First-principles data

crystal & symmetry & system & theory & remark & result & experiment \\
\hline
CrPrTeO6 & P-31c, trigonal & - & PBE+U & - & formation enthalpy -2.51 eV/atom & - \\
trigonal CoPt$_{2}$Si$_{6}$ & P-3m1 & - & GGA-PBEsol & - & V/N 14.7 Å3/atom & - \\
hexagonal divanadium nitride & - & +1% uniaxial strain along [11-20] & PET-OMAD-S (machine-learned potential) & - & elastic strain energy 0.927 meV/atom; uniaxial stress (tension positive) 3.028 GPa & - \\
monoclinic ZrTiSe$_{2}$Te$_{2}$ & P2/m & -0.8% biaxial strain in the (001) plane & PBE+D3(BJ) & - & V/N 24.3 Å3/atom & - \\
tetragonal Zr$_{2}$CN & P4/mmm & on the lattice of Nb2CN & GGA-PBEsol & without LO-TO splitting & highest-frequency Γ mode without LO–TO splitting 637 1/cm & - \\
Sc3AlO6 & R32 & - & SevenNet-l3i5 (machine-learned potential) & - & V/N 11.1 Å3/atom & - \\
In3Ga2P3As2 & Imm2 & +1.5% biaxial strain in the (010) plane, other dimensions held & HSE06 & - & theoretical lowest direct band-gap energy E$_{dir}$ 1.137 eV & - \\
MnCoB2 & P21/m & - & revTPSS & - & DOS near E$_{F}$ (about ±0.2 eV) 0.575 states/eV per atom; spin polarization P close to the Fermi level -56.62 %; maximum local spin moment 1.623 Bohr magnetons & - \\
HfNb2N3 & P-3m1 & - & GGA-PBEsol & - & V/N 10.8 Å3/atom & - \\
rhombohedral HfNbCN & R3m & +1.5% uniaxial strain along [1-100] & TPSS & - & DOS near E$_{F}$ (about ±0.2 eV) 0.337 states/eV per atom; ⟨v$_{F}$⟩ 6.631 10⁵ m/s & - \\
Hf$_{2}$ZrS$_{6}$ & - & freestanding sheet & GGA-PBE & - & hole conductivity effective mass (directional harmonic mean) 0.257 m0 & - \\
tetragonal Al$_{3}$As$_{2}$Sb & I-4m2 & - & PBE+D3 & without LO-TO splitting & highest-frequency Γ mode without LO–TO splitting 365 1/cm & - \\
tetragonal Ba$_{2}$La$_{2}$CdO$_{6}$ & I4/mmm & - & LAK & - & theoretical band gap 0.00 eV & - \\
rhombohedral ordered ZnSe$_{0.5}$Te$_{0.5}$ & R3m & - & GGA-PBE & - & cell parameter a 4.210 angstrom; cell length c 20.60 angstrom; density ρ 5.314 g/cm³; mean nearest-neighbor separation 2.529 angstrom; minimum nearest-neighbour distance for Zn 2.477 angstrom & - \\
rhombohedral GeSc$_{2}$TiO$_{6}$ & R3 & - & GGA-PBE & doubtful: it includes the strain energy of another functional's geometry & formation enthalpy -2.79 eV/atom & - \\
Bi$_{3}$SbTe$_{6}$ & - & freestanding sheet, +1.2% biaxial strain in its plane & HSE06 & - & theoretical band gap 1.19 eV & - \\
tetragonal GeGa$_{2}$Te$_{4}$ & I-4m2 & - & LAK & doubtful: it includes the strain energy of another functional's geometry & formation enthalpy 0.08 eV/atom & - \\
trigonal MnFe$_{2}$ & P-3m1 & -4.5% biaxial strain in the (0001) plane & LDA & - & minimum optical phonon frequency ω$_{min}$ at the Γ point (imaginary modes negative) 171.9 1/cm & - \\
tetragonal TaCrC$_{2}$ & P4/mmm & at 5 GPa & GGA-PBEsol & - & V/N 9.8 Å3/atom & - \\
rock-salt LaS & Fm-3m & at 1 GPa & PBE+SOC & - & theoretical band gap 0.00 eV & LaS (Fm-3m) at ambient pressure: band gap 0 eV (a metal, no gap) \\
rhombohedral Mg$_{2}$SnSiO$_{6}$ & R3 & - & r²SCAN & doubtful: it includes the strain energy of another functional's geometry & formation enthalpy -2.64 eV/atom & - \\
ScYAlN3 & I4mm & - & LDA & - & hole conductivity effective mass (directional harmonic mean) 0.389 m0 & - \\
orthorhombic GeS & Pnma & +1% biaxial strain in the (100) plane & rev-vdW-DF2 & - & V/N 21.1 Å3/atom & unstrained GeS (Pnma): volume 20.48 Å³/atom (diffraction) \\
trigonal CaMg$_{2}$Sb$_{2}$ & P-3m1 & +0.75% biaxial strain in the (0001) plane & GGA-PBEsol & - & minimum optical phonon frequency ω$_{min}$ at the Γ point (imaginary modes negative) 76.69 1/cm & - \\
trigonal InAl$_{2}$Sb$_{2}$As & P3m1 & at 6 GPa & PBEsol+SOC & - & theoretical lowest direct band-gap energy E$_{dir}$ 0.337 eV & - \\
cubic rubidium molybdate (Rb$_{2}$MoO$_{4}$) & Fd-3m & - & PET-OMAD-S (machine-learned potential) & without LO-TO splitting & highest-frequency Γ mode without LO–TO splitting 875 1/cm & - \\
orthorhombic CuNi$_{3}$O$_{4}$ & Fmmm & - & rev-vdW-DF2 & - & total magnetic moment per atom 0.37 μB per atom & - \\
rhombohedral ZrSiGe$_{2}$ & R3m & - & GGA-PBE & - & density ρ 4.352 g/cm³; mean nearest-neighbor separation 2.486 angstrom; cell parameter a 4.006 angstrom; cell length c 21.79 angstrom; avg. NN distance at the Zr site (4 neighbors) 2.668 angstrom & - \\
rhombohedral BaSrNBr & R3m & +1.2% uniaxial strain along [0001] & PET-MAD-S 1.6 (machine-learned potential) & - & V/N 27.1 Å3/atom & - \\
monoclinic ordered Ta$_{0.5}$Nb$_{0.5}$P & C2 & C2 order & GGA-PBEsol & - & V/N 15.5 Å3/atom & - \\
cubic TaNiSi & F-43m & on the lattice of VNiSi & GGA-PBE & - & total magnetic moment per atom 0.00 μB per atom & - \\
orthorhombic Zr$_{2}$WVO$_{8}$ & Cmmm & -1.5% biaxial strain in the (001) plane & LDA & - & DOS near E$_{F}$ (about ±0.4 eV) 0.508 states/eV per atom; spin polarization P close to the Fermi level 55.19 %; maximum local spin moment 2.115 Bohr magnetons & - \\